Calculated properties

| crystal | symmetry | case | theory | remark | result | experiment |
|---|---|---|---|---|---|---|
| MgSiP2O8 | C2/m | - | HSE06 | - | calculated minimum direct energy gap 7.131 eV | - |
| tetragonal BaLi2SbP | I4mm | - | r2SCAN | - | calculated minimum direct energy gap 0.648 eV | - |
| PbB2SiO6 | R-3 | on the lattice of PbB2GeO6 | r2SCAN | - | calculated minimum direct energy gap 4.985 eV | - |
| trigonal Bi2Mg2Ca | P-3m1 | - | PBEsol+D3 | - | calculated minimum direct energy gap 0.547 eV | - |
| orthorhombic AuRbSe | Cmcm | - | r2SCANh | - | calculated minimum direct energy gap 2.998 eV | - |
| cubic lead diselenide | Pa-3 | - | HSE06 | - | calculated minimum direct energy gap 1.204 eV | - |
| Cs2K2Mg4SbAs3 | I4mm | - | HSE06 | - | calculated minimum direct energy gap 1.660 eV | - |
| MgSc2Se4 | I-42m | on the lattice of MgAl2Se4 | HSE06 | - | calculated minimum direct energy gap 2.846 eV | unstrained MgSc2Se4 (Fd-3m): band gap 2.3 eV (powder, optical absorption) |
| monoclinic VCa3O4 | P2/c | - | HISS | - | calculated minimum direct energy gap 4.325 eV; largest local magnetic moment (spin contribution) 2.477 Bohr magnetons | - |
| trigonal GaMgTlCl6 | P312 | - | PBEsol | - | calculated minimum direct energy gap 3.141 eV | - |
| rhombohedral boron monoselenide | R-3m | - | DD-r2SCANH | doubtful: the cell may not be fully relaxed | calculated minimum direct energy gap 4.077 eV | - |
| orthorhombic iron(II) disulfide | - | +1.5% biaxial strain in the (001) plane, other dimensions held | HSE06 | - | calculated minimum direct energy gap 3.024 eV | - |
| rhombohedral barium hexafluorostannate | R-3m | -2% uniaxial strain along [11-20] | HSE06 | - | calculated minimum direct energy gap 7.618 eV; energy relative to the unstrained structure 1.061 meV atom⁻¹; uniaxial stress (tension positive) -1.106 GPa | - |
| hexagonal molybdenum diselenide | P-6m2 | - | GLLB-SC | - | calculated minimum direct energy gap 1.972 eV | MoSe2 (P63/mmc): smallest direct gap 1.55 eV (single crystal, 300 K, A exciton transition energy, exciton binding not added, piezoreflectance) |
| tetragonal ordered In0.8Al0.2N | I-4m2 | - | HSE06 | - | calculated minimum direct energy gap 1.047 eV | - |
| Pb7SnSe8 | Fm-3m | - | HSE06 | - | calculated minimum direct energy gap 0.334 eV | - |
| monoclinic CuYSe2 | C2/m | on the lattice of ScCuSe2 | MS1 | - | calculated minimum direct energy gap 1.134 eV | - |
| orthorhombic NaKS | Pnma | on the lattice of KCuS | r2SCAN+SOC | - | calculated minimum direct energy gap 2.216 eV | - |
| triclinic ordered In1.25Ga0.25Al0.5O3 | P1 | +3% biaxial strain in the (100) plane, other dimensions held | optB88-vdW | - | calculated minimum direct energy gap 1.700 eV | - |
| Ge7Si | Cm | +2.25% shear strain between [100] and [010] | GFN1-xTB (tight binding) | doubtful: the gap is so narrow that the bands may be crossed or inverted | calculated minimum direct energy gap 0.158 eV | - |
| monoclinic cesium hydrosulfide | P21/m | - | HSE06 | - | calculated minimum direct energy gap 4.232 eV | - |
| hexagonal Zr2N2Se | P63/mmc | - | PBEsol | - | calculated minimum direct energy gap 1.471 eV | - |
| trigonal zinc sulphide | P3m1 | - | evGW0@PBEsol | - | calculated minimum direct energy gap 3.524 eV | ZnS (β, zincblende, F-43m): band gap 3.84 eV |
| monoclinic Sn2HfS5Se | Cm | - | optB88-vdW | - | calculated minimum direct energy gap 0.410 eV | - |